Simulation summary

Ge1 Pd2 Sb1 (Pmc2₁, orthorhombic) was studied in r2SCAN, where its formation enthalpy equals -0.36 eV/atom.

Within PBEsol, pseudocubic Si3P4 (P-43m) (+1.5% biaxial strain in the (110) plane) is found to have an atomic volume of 18.6 Å³ per atom.

Within SevenNet-0 (machine-learned potential), La1 Sn2 Zn1 (P4/nmm, tetragonal) (on the lattice of YZnSn2) is found to have a lowest ω_opt(Γ) (< 0 if imaginary) of 31.76 cm⁻¹.

Mg1 Rh3 Zr2 (P4/mmm, tetragonal) (on the lattice of MgTi2Rh3) was studied in HSE06, where its D(E) averaged from about 0.2 eV below to about 0.2 eV above EF equals 0.469 states/eV per atom.

P2 Sc1 Ti2 Zr1 (I4mm, tetragonal) was studied in LDA, where its D(E) averaged from about 0.2 eV below to about 0.2 eV above EF equals 0.684 states/eV per atom.

Within MACE-MPA-0 (machine-learned potential), Pd3 Ti1 Zn2 (P4/mmm, tetragonal) (remark: without LO-TO splitting) is found to have a highest phonon wavenumber at q = 0 (without LO–TO splitting) of 209 cm⁻¹.

When unstrained FeGe (P213) is measured, the volume is 12.89 Å³/atom (diffraction). hexagonal FeGe (-1.5% biaxial strain in the (10-10) plane) was studied in PBEsol, where its atomic volume equals 13.5 Å³ per atom.

Al3 P2 Sb1 (P4̄m2, tetragonal) was studied in HSE06, where its formation enthalpy equals -0.53 eV/atom.

Within HSE06, sulvanite Cu3NbTe4 (P-43m) is found to have a computed band-gap energy of 1.58 eV.

Measurements on NiAl (Pm-3m) find a volume of 11.96 Å³/atom (diffraction). Within SevenNet-l3i5 (machine-learned potential), NiAl (Cmcm) is found to have an atomic volume of 12.5 Å³ per atom.

Within r2SCAN, WMo2Ni (I4/mmm) is found to have an atomic volume of 14.5 Å³ per atom.

Within LDA, Sc2Co3Ga (R-3m) (+1% uniaxial strain along [1-100]) is found to have an atomic volume of 13.2 Å³ per atom.

AlBN2 (Pmn21) (-1.5% biaxial strain in the (001) plane) was studied in PBEsol, where its atomic volume equals 7.8 Å³ per atom.

Within MS2, Cs3 H1 O4 S1 (P4̄3m, cubic) is found to have an electron effective mass m* of 0.54 mₑ.

Within MACE-MPA-0 (machine-learned potential), Ag1 Ca1 P1 (P6₃/mmc, hexagonal) is found to have a lowest ω_opt(Γ) (< 0 if imaginary) of 49.05 cm⁻¹.

Experimentally, Nb3Ir (Pm-3n) has a band gap of 0 eV (A15, a metal, no gap). Nb3Ir (Pm-3n) was studied in AM05, where its computed band-gap energy equals 0.00 eV.

chalcopyrite CuAlS₂ (I4̄2d, tetragonal) (+3% uniaxial strain along [001]) was studied in PBEsol, where its E_strain equals 3.263 meV per atom and its uniaxial stress (tension positive) equals 1.998 GPa.

Mg4 S3 Se2 Zn1 (R3m, rhombohedral) (+0.5% biaxial strain in the (0001) plane) was studied in optPBE-vdW, where its E_strain equals 0.339 meV per atom and its average in-plane stress (tensile positive) equals 0.515 GPa.

Within MS2, Ag1 Sc1 Zn2 (F4̄3m, cubic) is found to have a D(E) averaged from about 0.2 eV below to about 0.2 eV above EF of 0.393 states/eV per atom and a ⟨vF⟩ of 6.205 10⁵ m/s.

SnGe3O4 (P1) was studied in MACE-MPA-0 (machine-learned potential) (remark: doubtful: it includes the strain energy of another functional's geometry), where its formation enthalpy equals -1.33 eV/atom.

Experimentally, unstrained O1 Zn1 (P63mc) has a highest zone-centre phonon of 551.7 cm⁻¹ (single crystal, 10 K, inelastic neutron scattering). Within HSE06, O1 Zn1 (P3m1, trigonal) (-2.4% biaxial strain in the (0001) plane) (remark: without LO-TO splitting) is found to have a highest phonon wavenumber at q = 0 (without LO–TO splitting) of 596 cm⁻¹.

Within MS-B86bl, Al1 As1 N2 Zr4 (P6̄m2, hexagonal) (on the lattice of Ti4AlAsN2) is found to have a D(E) averaged from about 0.2 eV below to about 0.2 eV above EF of 0.306 states/eV per atom.

Hg1 Mg2 S1 Te3 Zn1 (Cm, monoclinic) was studied in PBEsol, where its formation enthalpy equals -0.63 eV/atom.

Li1 P1 Sr1 (P4/nmm, tetragonal) was studied in PBEsol, where its formation enthalpy equals -1.00 eV/atom.